DFT results

tetragonal Cu2InAlS4 (I-4) was studied in r2SCAN+rVV10, where its bulk modulus equals 84 GPa. Interstitial Cl in Sr2Bi2Se5 (P-3m1) was studied in the study of a defect (r2SCAN+rVV10, against HSE06's band edges), where its defect's formation energy in mid-gap, under the growth that favours it equals 2.27 eV and its interstitial's formation energy in mid-gap, from its element equals 0.22 eV. Within r2SCAN meta-GGA, orthorhombic GdFeNi4 (Cmmm) is found to have a largest atomic moment of 7.16 μB, a magnetisation of 0.39 T, a size of the spin polarisation at Fermi level of 42 % and a lead of parallel spins over the best other order of -33 meV per magnetic atom. In the lab, GdFeNi4 (P6/mmm) shows a saturation moment per atom of 0.542 μB. Within HSE06 hybrid DFT, Bi2Al4O9 (Pbam) is found to have a least vertical distance from the electrons' band to the next, near its edge, in HSE06, up to 5 eV of 0.56 eV. Within r2SCAN meta-GGA, the (112) monoclinic Na2Cu4In3 surface (C2/m) is found to have a work function of 2.56 eV. Within r2SCAN+rVV10, the (151) orthorhombic Fe5Ni surface (Cmmm) is found to have a surface energy of 2.90 J/m2. Within PBE0, Lu17Al6TcO36 (P1) (remark: the magnetic order is undecided) is found to have a net moment of 0.03 μB/atom. rhombohedral In16OsNb15O48 (R3) was studied in r2SCAN+rVV10, where its net moment equals 0.00 μB/atom. Within HSE06 hybrid DFT, tetragonal NdZnAsO (P4/nmm) (remark: 4f levels left out) is found to have a computed least direct gap of 1.64 eV and a computed band gap with spin-orbit coupling of 1.53 eV. Experiment gives it a band gap of 1.9 eV (optical). Within r2SCAN+D4, telluronevskite (Bi3TeSe2) is found to have a shear modulus of 17 GPa and a Young's modulus of 44 GPa. Within r2SCAN+rVV10, tetragonal SrAgTeF (P4/nmm) is found to have an energy of formation of -2.17 eV/atom. Mg2Sn3O8 (P63mc) was studied in HSE06 hybrid DFT, where its computed least direct gap equals 3.96 eV. Within HSE06 hybrid DFT, hexagonal Zn2InGaO5 (P6_3/mmc) is found to have a computed least direct gap of 3.10 eV and a computed band gap with spin-orbit coupling of 3.08 eV. When Zn2InGaO5 (P63/mmc) is measured, the band gap is 3.23 eV (powder, optical gap) and the band gap is 3.16 eV (powder, diffuse reflectance). orthorhombic MgAl2GeN4 (Pmn2_1) (elements: metals) was studied in r2SCAN meta-GGA, where its energy of the cheapest swap of two unlike atoms equals 0.47 eV. Within r2SCAN+rVV10, the (0001) trigonal Sn2Sb2Te5 surface (P-3m1) is found to have a surface energy of 0.16 J/m2. Within r2SCAN meta-GGA, tetragonal Au2RhIn (P4/mmm) is found to have a volume of 17.0 Å³/atom.